DFT results

At the PET-OMAD-S (machine-learned potential) level, HfTi3 in No. 123 (+4.5% shear, axes [110] and [001]) (remark: without LO-TO splitting) shows a top zone-centre optical mode of 226 cm⁻¹.

At the GGA-PBE level, a freestanding sheet of MnBr2 (remark: without LO-TO splitting) shows a top zone-centre optical mode of 219 cm⁻¹.

According to GGA-PBE, rock-salt NaBr in Fm-3m (-0.75% biaxial strain in the (111) plane) (remark: without LO-TO splitting) has a top zone-centre optical mode of 130 cm⁻¹. In the lab, NaBr (Fm-3m) shows a highest zone-centre phonon of 135 cm⁻¹ (film, far-infrared transmission).

According to GGA-PBEsol, A15 V3As (remark: without LO-TO splitting) has a top zone-centre optical mode of 298 cm⁻¹.

According to PBE+D3(BJ), hexagonal GaS (remark: without LO-TO splitting) has a top zone-centre optical mode of 359 cm⁻¹. In experiments on it, the highest zone-centre phonon is 360.6 cm⁻¹ (β, single crystal, 298 K, A1g, highest Raman-active mode, Raman scattering).

At the GGA-PBE level, Ag3Bi2SbS6 in P-3m1 (remark: without LO-TO splitting) shows a top zone-centre optical mode of 240 cm⁻¹.

According to GGA-PBE, zinc blende CdS in No. 216 (ε_biax = -0.75% in the (111) plane) (remark: without LO-TO splitting) has a top zone-centre optical mode of 220 cm⁻¹. When CdS (F-43m) is measured, the highest zone-centre phonon is 246 cm⁻¹ (film, 4.1 nm, 100 K, in situ resonant Raman).

According to GGA-PBE, KMgBi in P4/nmm (+1.5% shear strain between [100] and [001]) (remark: without LO-TO splitting) has a top zone-centre optical mode of 242 cm⁻¹.

At the GGA-PBEsol level, InGaAlP3 in No. 8 (remark: without LO-TO splitting) shows a top zone-centre optical mode of 424 cm⁻¹.

At the GGA-PBEsol level, InBP2 in No. 156 (remark: without LO-TO splitting) shows a top zone-centre optical mode of 699 cm⁻¹.

According to r²SCAN, IrO2 in No. 136 (+2% uniaxial strain parallel to [001]) (remark: without LO-TO splitting) has a top zone-centre optical mode of 756 cm⁻¹. Experimentally, unstrained IrO2 (rutile, P42/mnm) has a highest zone-centre phonon of 752 cm⁻¹ (A1g, highest of Raman-active modes only, Raman scattering).

According to Tersoff (force field), wurtzite ZnO in P63mc (+1.6% uniaxial strain along [1-100], other dimensions held) (remark: without LO-TO splitting) has a top zone-centre optical mode of 668 cm⁻¹. In the lab, ZnO (P63mc) shows a highest zone-centre phonon of 552 cm⁻¹ (the silent B1 mode, at 10 K, by inelastic neutron scattering, on a single crystal).

According to GGA-PBE, HfNbN2 in No. 187 (cell parameters taken from HfMoN2) (remark: without LO-TO splitting) has a top zone-centre optical mode of 641 cm⁻¹.

At the GGA-PBE level, B20 CoSi (remark: without LO-TO splitting) shows a top zone-centre optical mode of 424 cm⁻¹. In the lab, it shows a highest zone-centre phonon of 420 cm⁻¹ (single crystal, infrared reflectivity).

According to rev-vdW-DF2, Hg4Se3S in No. 215 (cell parameters taken from Cd4Se3S) (remark: without LO-TO splitting) has a top zone-centre optical mode of 241 cm⁻¹.

According to GGA-PBEsol, SrCaPI in No. 25 (under an applied pressure of 4.5 GPa) (remark: without LO-TO splitting) has a top zone-centre optical mode of 352 cm⁻¹.

According to MACE-MPA-0 (machine-learned potential), HfZr2TiSi4 in No. 25 (remark: without LO-TO splitting) has a top zone-centre optical mode of 354 cm⁻¹.

According to GGA-PBE, GeSiO4 in No. 65 ((100) biaxial strain, ε∥ = +1%, ε⊥ = 0) (remark: without LO-TO splitting) has a top zone-centre optical mode of 823 cm⁻¹.

At the GGA-PBEsol level, CsCl-type AgF (ε_biax = -2% in the (001) plane) (remark: without LO-TO splitting) shows a top zone-centre optical mode of 177 cm⁻¹. Measurements on unstrained AgF (NaCl structure, Fm-3m) find a zone-centre TO phonon of 5.1 THz, or 170 cm⁻¹.

According to SevenNet-l3i5 (machine-learned potential), CaAl2HfO6 in No. 44 (remark: without LO-TO splitting) has a top zone-centre optical mode of 736 cm⁻¹.

At the PET-OMAD-S (machine-learned potential) level, ScInN2 in R-3m (remark: without LO-TO splitting) shows a top zone-centre optical mode of 570 cm⁻¹.

At the PET-MAD-S 1.6+D3(BJ) (machine-learned potential) level, ZnSnO3 in No. 160 (remark: without LO-TO splitting) shows a top zone-centre optical mode of 600 cm⁻¹.

According to GGA-PBEsol, HgZnSeTe in P3m1 (+3% biaxial strain in the (11-20) plane) (remark: without LO-TO splitting) has a top zone-centre optical mode of 189 cm⁻¹.

At the PET-OMAD-S (machine-learned potential) level, rhombohedral Sb (ε_biax = -1.5% in the (0001) plane) (remark: without LO-TO splitting) shows a top zone-centre optical mode of 138 cm⁻¹. As measured, unstrained Sb (rhombohedral beta-antimony, R-3m) has a highest zone-centre phonon of 150.1 cm⁻¹ (Raman microscopy).

At the GGA-PBE level, Pb2CdSe3 in P-3m1 (remark: without LO-TO splitting) shows a top zone-centre optical mode of 147 cm⁻¹.

According to GGA-PBEsol, rutile (TiO2) (remark: doubtful; without LO-TO splitting) has a top zone-centre optical mode of 794 cm⁻¹. Experimentally, it has a highest zone-centre phonon of 826 cm⁻¹ (rutile, single crystal, B2g mode).

At the DFT-LDA level, B2 MgAg in Pm-3m (remark: without LO-TO splitting) shows a top zone-centre optical mode of 217 cm⁻¹.

According to PBE+D3(BJ), Bi2Sb2Se3Te3 in No. 8 (under an applied pressure of 4.5 GPa) (remark: without LO-TO splitting) has a top zone-centre optical mode of 185 cm⁻¹.

According to MACE-MPA-0+D3(BJ) (machine-learned potential), Mo2S3Se in No. 156 (uniaxial ε_[1-100] = +3%, ε⊥ = 0) (remark: without LO-TO splitting) has a top zone-centre optical mode of 462 cm⁻¹.

According to AIREBO (force field), cubic diamond (C) (ε_biax = -1.5% in the (001) plane) (remark: without LO-TO splitting) has a top zone-centre optical mode of 1711 cm⁻¹. Experimentally, unstrained C (diamond, Fd-3m) has a highest zone-centre phonon of 1332 cm⁻¹ (single crystal, Raman).

According to Stillinger-Weber (force field), Cd3SSeTe in No. 156 ((0001) biaxial strain, ε∥ = +3%, ε⊥ = 0) (remark: without LO-TO splitting) has a top zone-centre optical mode of 331 cm⁻¹.

At the PET-OMat-S (machine-learned potential) level, Mg2Cd2HgTe5 in No. 156 (remark: without LO-TO splitting) shows a top zone-centre optical mode of 257 cm⁻¹.